rhombohedral ordered Cs$_{0.5}$Rb$_{0.5}$I [R$\bar{3}$m] by DFT (PBE) → E$_{f}$ -1.66 eV per atom
hexagonal calcium copper phosphide (CaCuP) [P6$_{3}$/mmc] by r2SCAN meta-GGA → calculated VBM–CBM gap 0.00 eV [expt.: CaCuP (hexagonal, planar Cu-P sheets, P63/mmc): band gap 0.9 eV (film, optical transmission and reflection)]
monoclinic hafnium titanium nitride (HfTi$_{2}$N$_{3}$) [P2/m], C$_{N}$ (site 2 of 4), 8.33% C by DFT (PBE) → lattice constant a 5.354 Å, b-axis lattice constant 3.103 Å, unit-cell parameter c 7.556 Å, mean dopant–neighbour distance over the 6 closest atoms 2.198 Å, volumetric strain based on volume per atom 0.553 %
monoclinic intermetallic Pd$_{2}$Au$_{3}$Ag [C2/m], (010) surface, 12.8 Å film by DFT (PBEsol) → WF 4.94 eV
Cu3Zn [Pmmm] by DFT (PBEsol) → volume per atom 11.8 Å³/atom
monoclinic Al$_{6}$As$_{3}$SbP$_{2}$ [Cm] by DFT (PBE) (remark: doubtful) → effective mass of electrons 0.32 m_e
Sn2SiGe7C10 [C2] by GFN1-xTB (tight binding) → effective mass of electrons 0.52 m_e
L12 Ni$_{3}$Fe [Pm$\bar{3}$m], (111) surface, 4.0 Å film by DFT (PBE) → net magnetization 1.18 Bohr magnetons per atom
antifluorite dimagnesium germanide, (111) surface, 11.0 Å film by WC → E$_{vac}$ − E$_{CBM}$ 2.83 eV
orthorhombic ordered Hf$_{0.5}$Ti$_{0.5}$S$_{2}$ [Cmmm], (010) surface, 4.2 Å film by r2SCAN meta-GGA → WF 6.09 eV
WPt [Pmma], (001) surface, 15.0 Å film by rev-vdW-DF2 → WF 5.42 eV
trigonal tritin tetranitride (Sn$_{3}$N$_{4}$) [P31c], Al$_{Sn}$ (site 1 of 2), 1 in 12 by DFT (PBEsol) (remark: doubtful) → total spin moment per cell 0.500 μ_B, highest spin moment of any atom 0.089 μ_B
monoclinic InGaO$_{3}$, (100) surface, 19.4 Å film by DFT (PBE) → E$_{vac}$ − E$_{CBM}$ 5.11 eV
1T-SnSSe, freestanding sheet, 2 layers by PBE+D3(BJ) → cleavage energy E$_{cl}$ 0.36 J m-2
Ge$_{4}$H, freestanding sheet, with Cl for the outermost H by HSE06 hybrid DFT → E$_{vac}$ − E$_{CBM}$ 5.60 eV
orthorhombic Ga$_{3}$As$_{2}$Sb [Imm2] by DFT (PBEsol) (remark: doubtful: the gap is so narrow that the bands may be crossed or inverted) → calculated VBM–CBM gap 0.05 eV